First-principles data

Mo₅NiP₂ in I4/mcm; r2SCAN+rVV10; atomic volume: 13.8 A^3/atom
Sr2La2Mn3AlSi4B12 in C2; r2SCAN; atomic volume: 13.8 A^3/atom
Fe3Ga5O12 in P-3m1; HSE06; atomic volume: 10.4 A^3/atom
bcc barium metal, NSP calculation; r2SCAN; atomic volume: 65.0 A^3/atom [lab value: Ba (Im-3m): volume = 62.50 Å³/atom (5 K, diffraction)]
TiTaFe6 in P-6m2; r2SCAN; atomic volume: 12.9 A^3/atom
BaFe₆O₁₀ in F23; r2SCAN+U; atomic volume: 15.6 A^3/atom
Ba₄Mo₂ReO₁₂ in R3̄m; r2SCAN+U; atomic volume: 14.4 A^3/atom
CuCd4O5 in P-1; r2SCAN+U; atomic volume: 12.4 A^3/atom